Formula	Space group	System	Functional	Remark	Result	experiment
Ga₄ZnMgO₈	F4̄3m	-	DFT (PBEsol)	-	compression modulus 181 GPa	-
titanium monosulfide	P6₃/mmc	-	DFT (PBEsol)	-	lattice parameter along the a axis 3.207 Å; lattice parameter c 6.406 Å; mass density 4.653 g cm⁻³; average nearest-neighbor distance ⟨d_NN⟩ 2.448 Å; minimum distance between any two atoms 2.448 Å	a = 3.305, c = 6.36 Å, density = 4.57 g/cm³ (x-ray)
tetragonal spinel lithium zinc niobate	-	tantalum substitutional on niobium (Ta_Nb), sublattice concentration 1/4	HSE06@PBE	-	computed largest E_g near the Fermi energy 5.005 eV; computed occupied-unoccupied gap 5.005 eV	-
Cd2PCl	P3m1	-	hybrid DFT (HSE06)	-	computed energy band gap 0.00 eV	-
GaIn₂YN₄	Cm	neutral gallium vacancy defect (Vac_Ga), 32-atom cell, μ_i = μ_i(pure element)	DFT (PBE)	-	defect formation enthalpy ΔH_f 6.36 eV	-
D023 ZrAl3	I4/mmm	(100) surface, 10.0 Å film	DFT (PBE)	-	work function 4.26 eV	ZrAl3 (phase not stated): work function = 3.31 eV (1400 K, approximate)
SnMgO₂	P2₁/m	-	DFT (PBE)	-	average distance d_avg from Sn to the 4 nearest atoms 2.218 Å	-
Sb	-	(0001) film, about 15 Å thick	DFT (PBEsol)	-	lattice parameter along the a axis 4.314 Å; average nearest-neighbor distance ⟨d_NN⟩ 2.914 Å; separation of the outermost nuclei along the surface normal 12.63 Å	-
Pb₂Au₄P₃Sb	Cm	-	DFT (PBEsol)	-	mean atomic volume 22.8 Å3/atom	-
Al₃P₂As(112̄0) surface	P3m1	t_film = 5.9 Å	PBE+D3(BJ)	-	computed energy band gap 0.34 eV	-
TiTaSi4	F222	neutral Si vacancy (10-fold site), 36-atom cell, from the pure elements	PET-OMAD-S (machine-learned potential)	-	defect formation enthalpy ΔH_f 2.25 eV	-
MgCuAl2	Cmcm	neutral Mg-on-Cu antisite, 32-atom cell, from the pure elements	DFT (r2SCAN)	-	defect formation enthalpy ΔH_f 2.01 eV	-
3R-gallium selenide	-	2D sheet, 1-layer	HSE06@PBE	-	valence band maximum below the vacuum level 6.28 eV	GaSe (P-6m2): ionisation energy = 5.4 eV (ultraviolet photoemission in ultrahigh vacuum)
CaZn2As2	P-3m1	(11-20) surface, 8.4 Å film	HSE06@PBE	-	valence band maximum below the vacuum level 4.56 eV	-
indium monotelluride	R3m	2D sheet, 2-layer slab	PBE+D3(BJ)	-	valence band maximum below the vacuum level 5.04 eV	-
δ-titanium hydride(1 1 1) surface	-	t_film = 10.2 Å	optB88-vdW	-	density of states within about 0.2 eV of the Fermi energy 0.743 states/eV per atom	-
zinc-blende aluminum arsenide	F4̄3m	neutral arsenic vacancy defect (Vac_As), cell size N_atoms = 54	SCAN	doubtful: the moment doesn't fit the electron count, so bands are partly filled on this k-mesh	total magnetic moment per cell 0.750 μ_B; largest local spin magnetic moment μ_spin 0.039 μ_B	-
CaSrAsBr	P4/mmm	-	DFT (PBE)	-	mean atomic volume 30.0 Å3/atom	-
zinc-blende Si₀.₅Ge₀.₅(1 1 0) surface	-	film thickness: 15.9 Å, termination: H	DFT (PBEsol)	doubtful: it includes the strain energy of another functional's geometry	surface energy γ relative to the bulk crystal and gas-phase H₂ 0.301 J m-2	-
Nb3SnSe6S2	-	sheet	DFT (PBEsol)	-	ΔH_f -0.66 eV/atom	-
tungsten dinitride(112̄0) surface	P6₃/mmc	t_film = 4.4 Å	DFT (PBE)	-	average nearest-neighbor distance ⟨d_NN⟩ 1.541 Å; z_max − z_min of the slab's atomic positions 2.909 Å; minimum distance between any two atoms 1.313 Å	-
In7P5As2	R3m	Sn substituting for P (site 5 of 5), 6.67% Sn	DFT (PBE)	-	lattice parameter along the a axis 4.282 Å; lattice parameter c 73.41 Å; ⟨d_NN⟩ (dopant site, 4-fold coordination) 2.770 Å; atomic volume change ΔΩ/Ω_0 1.536 %	-
Ga₂InAlO₆	R3	neutral oxygen vacancy defect (Vac_O) (site 1 of 2), cell size N_atoms = 40	DFT (PBEsol)	-	computed largest E_g near the Fermi energy 2.030 eV; computed occupied-unoccupied gap 2.030 eV	-
ordered Ta₀.₅Nb₀.₅P(112̄0) surface	P6̄m2	t_film = 6.6 Å	DFT (PBEsol)	-	E_surf 2.69 J m-2	-
AlBN2	Cm	(010) surface, 6.7 Å film	DFT (PBE)	-	EA 3.05 eV	-
Nb₂SrBaO₆	P4/mmm	neutral interstitial hydrogen (Hᵢ), 30-atom cell, μ_i = μ_i(pure element)	DFT (PBE)	-	defect formation enthalpy ΔH_f 1.35 eV	-
SnGeTe2	P4/mmm	-	DFT (r2SCAN)	-	energy relative to the composition-weighted average of SnTe and GeTe in their Fm3̄m forms 34.48 meV per atom	-
RuCoSi2	P21	(001) surface, 4.6 Å film	DFT (PBEsol)	-	work function 4.65 eV	-
NbTiSi₄(0 1 0) surface	Amm2	t_film = 5.3 Å	RPBE	-	work function 4.44 eV	-
Al₂Ru₄NbTi	R3̄m	zinc substitutional on aluminum (Zn_Al), Zn doping level: 12.5%	DFT (PBEsol)	doubtful	density of states within about 0.4 eV of the Fermi energy 0.519 states/eV per atom	-
α-hafnium	-	-	DFT (r2SCAN)	doubtful	avg. Fermi velocity v_F 4.286 10⁵ m/s	-
Al₆NbTi	C2/m	neutral titanium-on-aluminum antisite (Ti_Al) (next to 8 Al, 3 Nb and 1 Ti), 24-atom cell, μ_i = μ_i(pure element)	DFT (PBE)	doubtful: it includes the strain energy of another functional's geometry	defect formation enthalpy ΔH_f 0.93 eV	-